| Compound | Symmetry | Case | Functional | Remark | Result | measured |
|---|---|---|---|---|---|---|
| Ga2CS | #160 | +1% uniaxial strain along [0001] | AM05 | - | computed smallest valence-to-conduction band gap at the same k-point 1.383 eV | - |
| Ta2BiLiN4 | #119 | - | PBEsol | - | unit-cell edge length a 4.506 Å; cell parameter along the c axis 9.105 Å; D_calc 11.39 g/cc; average nearest-neighbour interatomic distance 2.193 Å | - |
| cubic SrTiO3 | Pm-3m | +0.5% uniaxial strain along [111] | HSE06 | - | computed band gap 3.40 eV | unstrained SrTiO3 (cubic perovskite, Pm-3m): band gap 3.2 eV |
| 2H-WSe2 | P63/mmc | -1.2% biaxial strain in the (0001) plane | PBE+D3(BJ) | without LO-TO splitting | highest-frequency Γ mode without LO–TO splitting 309 1/cm | unstrained WSe2 (P63/mmc): highest zone-centre phonon 310 cm⁻¹ (resonant Raman scattering) |
| ordered BiTe0.5Se0.5 | #156 | - | PBE+D3(BJ) | - | unit-cell edge length a 4.322 Å; cell parameter along the c axis 23.17 Å; D_calc 8.298 g/cc; average nearest-neighbour interatomic distance 3.018 Å; shortest Se nearest-neighbour distance 2.903 Å; longest Se–neighbour distance in the first coordination sphere 3.117 Å | - |
| 2H-SiC | - | - | PBE | - | hole effective mass (harmonic mean over directions) 0.724 mₑ | SiC (α, P63mc): hole mass 1 m_e (weighted average) |
| Ga2InAs2Sb | #44 | - | LDA | - | atomic volume 25.7 Å³/atom | - |
| ZrSiO4 | Pmc21 | - | PBE | - | D_calc 4.586 g/cc; average nearest-neighbour interatomic distance 1.852 Å; unit-cell edge length a 3.038 Å; unit-cell edge length b 5.078 Å; cell parameter along the c axis 8.604 Å; avg. NN distance at the Si site (7 neighbors) 2.030 Å | ZrSiO4 (tetragonal, I41/amd): density 4.56 g/cm³ (293 K) |
| BeCd2SSe2 | #119 | - | PBE | - | formation enthalpy -0.63 eV atom⁻¹ | - |
| AlGa2N3 | #186 | - | PBE+D3(BJ) | doubtful: it includes the strain energy of another functional's geometry | total energy with respect to the P3m1 configuration with 33% unlike-atom pairs 0.049 meV atom⁻¹ | - |
| NbZrN2 | #2 | - | r2SCAN | - | D_calc 7.779 g/cc; average nearest-neighbour interatomic distance 2.229 Å | - |
| Pt | - | -0.8% biaxial strain in the (001) plane | PBEsol | - | D_calc 21.65 g/cc; average nearest-neighbour interatomic distance 2.749 Å; shortest Pt nearest-neighbour distance 2.749 Å; longest Pt–neighbour distance in the first coordination sphere 2.775 Å; strain component in the direction normal to (001) 1.101 % | unstrained Pt (cubic, Fm-3m): density 21450 kg/m³ (293 K) |
| Sn3HfO8 | #121 | at 2.5 GPa | r2SCAN | - | atomic volume 11.2 Å³/atom | - |
| HfLaNO2 | #51 | - | PBE | - | formation enthalpy -2.69 eV atom⁻¹ | - |
| zeta-Zn13Fe | - | - | PBE | - | unit-cell edge length a 10.73 Å; unit-cell edge length b 7.617 Å; cell parameter along the c axis 5.108 Å; D_calc 7.345 g/cc; average nearest-neighbour interatomic distance 2.577 Å; lattice angle β of the conventional cell 101.1 deg | a = 13.424, b = 7.608, c = 5.061 Å (on the paper's own axes), density 7.18 g/cm³ (monoclinic) |
| K2TeBrF6 | #225 | - | SevenNet-0 (machine-learned potential) | without LO-TO splitting | highest-frequency Γ mode without LO–TO splitting 415 1/cm | - |